formula	space group	system	functional	remark	result	measured
Co	Fm-3m	-	LDA	-	mean magnitude of the group velocity on the Fermi surface 3.516 10⁵ m/s; GH 127.3 GPa; polycrystalline Young's modulus (Hill) 330.2 GPa; elastic stiffness c11 369.1 GPa; elastic stiffness c44 182.9 GPa; maximum spin magnetic moment on a single atom 1.546 Bohr magnetons	Young's modulus = 199.7 GPa (β (fcc), 298 K), C11 = 225 GPa (298 K), C44 = 92 GPa (298 K); Co (P63/mmc): shear modulus = 75 GPa; Co (cubic close-packed (fcc), nanocrystalline, Fm-3m): ordered moment = 1.8 μB (film, 21.6 nm, for Co, 300 K, SQUID magnetometry)
Ga2HgSn	Cm	-	r²SCAN	doubtful	mean magnitude of the group velocity on the Fermi surface 11.58 10⁵ m/s	-
L11 CuNi	-	-	LDA	-	mean magnitude of the group velocity on the Fermi surface 3.677 10⁵ m/s	-
MgZnTe2	R-3m	-	r²SCAN	-	mean magnitude of the group velocity on the Fermi surface 4.125 10⁵ m/s	-
Co2FeMn	No. 10	ε_biax = -1.2% in the (010) plane	GGA-PBEsol	-	mean magnitude of the group velocity on the Fermi surface 2.201 10⁵ m/s; spin polarization ratio near the Fermi energy 4.19 %; maximum spin magnetic moment on a single atom 2.333 Bohr magnetons; ΔE vs. the undeformed cell 3.779 meV per atom; ⟨σ∥⟩ (tension positive) -4.285 GPa	-
YSc	No. 166	lattice parameters set to CeY values	GGA-PBE	-	mean magnitude of the group velocity on the Fermi surface 2.345 10⁵ m/s	-
L12 AgPt3	-	-	r²SCAN	doubtful	mean magnitude of the group velocity on the Fermi surface 4.238 10⁵ m/s	-
PbTiCSn	Pmm2	-	PBE+D3(BJ)	doubtful	mean magnitude of the group velocity on the Fermi surface 4.045 10⁵ m/s	-
WTi	No. 59	-	GGA-PBEsol	doubtful	mean magnitude of the group velocity on the Fermi surface 3.034 10⁵ m/s	-
SnMg2Cd	No. 216	-	GGA-PBE	-	mean magnitude of the group velocity on the Fermi surface 9.266 10⁵ m/s	-
NbN	P63/mmc	on the lattice of HfN	LDA	doubtful	mean magnitude of the group velocity on the Fermi surface 4.909 10⁵ m/s	-
AgNiAu2	No. 216	-	GGA-PBE	-	mean magnitude of the group velocity on the Fermi surface 5.414 10⁵ m/s	-
B2 CuPd	Pm-3m	+2% biaxial strain in the (001) plane	GGA-PBEsol	-	mean magnitude of the group velocity on the Fermi surface 3.600 10⁵ m/s; ΔE vs. the undeformed cell 3.289 meV per atom; ⟨σ∥⟩ (tension positive) 1.968 GPa	-
TiSi	No. 194	-	GGA-PBEsol	-	mean magnitude of the group velocity on the Fermi surface 3.013 10⁵ m/s; GH 37.96 GPa; polycrystalline Young's modulus (Hill) 102.6 GPa; relative total energy (Cmmm phase taken as zero) 208.9 meV per atom	TiSi (Pnma): Young's modulus = 214.84 GPa
SnAu2Pd	No. 156	8 GPa	revTPSS	doubtful	mean magnitude of the group velocity on the Fermi surface 7.228 10⁵ m/s	-
hcp Mg	No. 194	1.5 GPa	GGA-PBE	-	mean magnitude of the group velocity on the Fermi surface 10.13 10⁵ m/s	-